Computed values

- Pd3Co3Fe2 (space group P4mm): EAM (force field) elastic constant C44 95.43 GPa, Poisson's ratio νH in the Hill approximation 0.365, aggregate compressional wave velocity VP 5.045 km/s, vt (polycrystal) 2.325 km/s, θD^el 333.9 K
- InGaSb2 (space group P3m1): DFT-PBEsol (remark: doubtful) elastic constant C44 19.67 GPa, Poisson's ratio νH in the Hill approximation 0.275, Vickers hardness (empirical model) 3.684 GPa, aggregate compressional wave velocity VP 3.735 km/s, vt (polycrystal) 2.082 km/s, θD^el 218.4 K
- PbTaCSn (space group P3m1): PET-OMat-S (machine-learned potential) elastic constant C44 3.33 GPa, Poisson's ratio νH in the Hill approximation 0.402
- TiBiLaScO6 (space group R3): CHGNet 0.3.0 (machine-learned potential) elastic constant C44 35.15 GPa, Poisson's ratio νH in the Hill approximation 0.337, aggregate compressional wave velocity VP 4.542 km/s, vt (polycrystal) 2.254 km/s, θD^el 316.5 K
- TaHf4C5 (space group I4/mmm): MACE-MPA-0 (machine-learned potential) elastic constant C44 208.8 GPa, Poisson's ratio νH in the Hill approximation 0.211, aggregate compressional wave velocity VP 6.797 km/s, vt (polycrystal) 4.115 km/s, θD^el 587.8 K
- W3Mn3Pt2 (space group P-6m2): MACE-MPA-0 (machine-learned potential) elastic constant C44 66.62 GPa, Poisson's ratio νH in the Hill approximation 0.328, aggregate compressional wave velocity VP 4.298 km/s, vt (polycrystal) 2.175 km/s, θD^el 295.9 K
- Sn2TeS (space group P4/mmm), on the lattice of Pb2TeS: DFT-PBE elastic constant C44 16.27 GPa, Poisson's ratio νH in the Hill approximation 0.204, aggregate compressional wave velocity VP 3.489 km/s, vt (polycrystal) 2.127 km/s, θD^el 221.2 K
- Co8Nb3Ta (space group P-4m2): MACE-MPA-0 (machine-learned potential) elastic constant C44 79.66 GPa, Poisson's ratio νH in the Hill approximation 0.359, aggregate compressional wave velocity VP 5.751 km/s, vt (polycrystal) 2.695 km/s, θD^el 386.5 K
- AgPtFe6 (space group P4/mmm): EAM (force field) elastic constant C44 75.76 GPa, Poisson's ratio νH in the Hill approximation 0.393, aggregate compressional wave velocity VP 3.973 km/s, vt (polycrystal) 1.666 km/s, θD^el 240.0 K
- AlGa3N3P (space group P3m1): PET-MAD-S 1.6 (machine-learned potential) elastic constant C44 71.18 GPa
- SnEuN2 (space group P3m1): PET-OMat-S (machine-learned potential) elastic constant C44 16.85 GPa
- tetragonal WO3 (space group P4/nmm): MACE-MPA-0 (machine-learned potential) elastic constant C44 61.26 GPa, Poisson's ratio νH in the Hill approximation 0.269, aggregate compressional wave velocity VP 6.713 km/s, vt (polycrystal) 3.772 km/s, θD^el 512.8 K; vs expt.: WO3 (phase not stated): Debye temperature = 380 K (1 to 55 K, calorimetric, heat capacity)
- Nb2TaTiN4 (space group R-3m): MACE-MPA-0 (machine-learned potential) elastic constant C44 150.5 GPa
- Al8Se7S (space group P3m1): PET-MAD-S 1.6+D3(BJ) (machine-learned potential) elastic constant C44 11.71 GPa
- Li3CsS2 (space group P-3m1): PET-OMAD-S (machine-learned potential) elastic constant C44 5.69 GPa, Poisson's ratio νH in the Hill approximation 0.313, aggregate compressional wave velocity VP 2.667 km/s, vt (polycrystal) 1.391 km/s, θD^el 147.3 K
- YLiS2 (space group R-3m), cell parameters taken from LiScS2: PET-OMat-S (machine-learned potential) elastic constant C44 33.70 GPa, Poisson's ratio νH in the Hill approximation 0.285, aggregate compressional wave velocity VP 5.996 km/s, vt (polycrystal) 3.285 km/s, θD^el 416.1 K
- Fe2Ni2Co (space group R3m): EAM (force field) elastic constant C44 47.66 GPa, Poisson's ratio νH in the Hill approximation 0.340, aggregate compressional wave velocity VP 5.128 km/s, vt (polycrystal) 2.524 km/s, θD^el 377.1 K
- B2 AlRu: DFT-PBE elastic constant C44 125.5 GPa, direction-averaged Drude plasma frequency 7.662 eV, orientationally averaged ρλ figure of merit 5.656 10⁻¹⁶ Ω m², Poisson's ratio νH in the Hill approximation 0.277, aggregate compressional wave velocity VP 6.657 km/s, vt (polycrystal) 3.696 km/s; vs expt.: Poisson's ratio = 0.28 (polycrystal, experimental column of Table 8)
- GdLaO3 (space group P3m1): SevenNet-0 (machine-learned potential) elastic constant C44 52.96 GPa, Poisson's ratio νH in the Hill approximation 0.387, aggregate compressional wave velocity VP 4.597 km/s, vt (polycrystal) 1.975 km/s, θD^el 266.2 K
- GaInN2 (space group P-4m2): PET-OMat-S (machine-learned potential) elastic constant C44 104.1 GPa
- MgRbCsSe2 (space group P-4m2): PET-OMat-S+D3(BJ) (machine-learned potential) elastic constant C44 9.33 GPa, Poisson's ratio νH in the Hill approximation 0.331, aggregate compressional wave velocity VP 3.161 km/s, vt (polycrystal) 1.587 km/s, θD^el 162.6 K
- InY4N5 (space group R-3m): PET-OMat-S (machine-learned potential) elastic constant C44 86.54 GPa
- HfCaO2S (space group P4/mmm), at p = 3 GPa: SevenNet-l3i5 (machine-learned potential) elastic constant C44 34.74 GPa
- CsCl-type AlRh: DFT-PBEsol elastic constant C44 120.1 GPa, Poisson's ratio νH in the Hill approximation 0.297, aggregate compressional wave velocity VP 6.498 km/s, vt (polycrystal) 3.494 km/s, θD^el 492.3 K